Simulation summary

Compound	Symmetry	System	Method	Remark	Result	lab value
HfZrSnS6	P3m1	at the lattice parameters of HfZrSnSe6	PBE	-	computed bandgap 1.02 eV	-
HfCrFe2	P4/mmm	-	PW91	-	average volume per atom 13.2 Å³ per atom	-
TiZr2NbSi4	Pmm2	-	MACE-MPA-0 (machine-learned potential)	-	minimum optical phonon frequency ω_min at the Γ point (imaginary modes negative) 60.06 cm⁻¹	-
ScTaO4	P2_1	-	mBJ	doubtful	electron effective mass 2.51 m₀	-
MgHg2SeTe2	P3m1	-	revPBE+D3	-	bulk modulus 45 GPa	-
InGaSTe	Fmmm	at 1 GPa	SevenNet-l3i5 (machine-learned potential)	-	average volume per atom 26.9 Å³ per atom	-
CuPt-ordered In0.5Ga0.5Sb	-	under biaxial strain of -1% in the (11-20) plane	PET-OMat-S (machine-learned potential)	-	average volume per atom 32.9 Å³ per atom	-
Fe3Co3Ni4	P4mm	-	PBE	-	net spin moment 1.55 μB/atom	Fe3Co3Ni4 (alloy, Fm-3m): saturation moment per atom 1.459 μB (saturation magnetisation from 60-300 K extrapolated to 0 K)
B2 RuAl	Pm-3m	-	PBE	-	electronic DOS in a window of about ±0.2 eV centered on the Fermi energy 0.806 states/eV per atom; average Fermi velocity 5.483 10⁵ m/s; G_H 107.8 GPa; isotropic Young's modulus in the Voigt–Reuss–Hill (VRH) scheme 275.1 GPa; elastic modulus C11 318.9 GPa; elastic modulus C12 146.7 GPa	shear modulus 106 GPa (polycrystal, experimental column of Table 8), Young's modulus 267 GPa
TiSSe	P3m1	-	optB88-vdW	-	minimum optical phonon frequency ω_min at the Γ point (imaginary modes negative) 119.3 cm⁻¹	-
ZnTa2O6	P42/mnm	-	WC	doubtful: it includes the strain energy of another functional's geometry	formation energy -2.57 eV per atom	-
BaHg2As2	I4/mmm	-	PBEsol	-	lattice constant a 4.541 Å; c lattice constant 12.34 Å; mass per unit volume 8.983 g/cm^3; mean NN distance 2.901 Å	-
Ni2PdIn3	Cmmm	at 3 GPa	PBEsol	-	electronic DOS in a window of about ±0.2 eV centered on the Fermi energy 0.478 states/eV per atom	-
NaBiZr2O6	R3	+1% biaxial strain in the (10-10) plane	HSE06@PBE	-	computed bandgap 4.62 eV	-
calcite-type ZnCO3	-	under 20 GPa	HSE06@PBE	-	computed direct band gap 7.041 eV	-
ordered W0.8Mo0.2	R-3m	+2% (0001) biaxial strain, out-of-plane dimension fixed	EAM (force field)	-	minimum optical phonon frequency ω_min at the Γ point (imaginary modes negative) 138.9 cm⁻¹	-
ordered In0.75Al0.25Sb	P3m1	-	HSE06	-	computed bandgap 0.59 eV	-
WN	P63/mmc	-	r2SCAN	-	bulk modulus 387 GPa	WN (P-6m2): bulk modulus 383 GPa
Al6Se7	P2_1/m	-	PET-OMat-S (machine-learned potential)	-	average volume per atom 21.7 Å³ per atom	-
CaF2	Fm-3m	+3% uniaxial strain along [001]	PBEsol	without LO-TO splitting	highest Γ-point phonon frequency 322 cm⁻¹	unstrained CaF2 (fluorite, Fm-3m): highest zone-centre phonon 320 cm⁻¹ (Raman spectroscopy)
ordered In0.875Al0.125N	Pm	under biaxial strain of -0.5% in the (001) plane	PBE	-	energy relative to the unstrained structure 0.682 meV per atom; average in-plane stress (σ_xx + σ_yy)/2 (tensile > 0) -1.283 GPa	-
Sn3GeSe4	I4/mmm	-	WC	doubtful: it includes the strain energy of another functional's geometry	formation energy -0.37 eV per atom	-
SnSb2S2Te2	-	two-dimensional (2D) nanosheet, in-plane strain: -0.5%, biaxial	revPBE	-	energy relative to the unstrained structure 0.285 meV per atom; average in-plane stress (tensile positive) -0.359 N/m	-
cubic SrZrO3	Pm-3m	at 1.5 GPa	rigid-ion Morse (force field)	without LO-TO splitting	highest Γ-point phonon frequency 889 cm⁻¹	-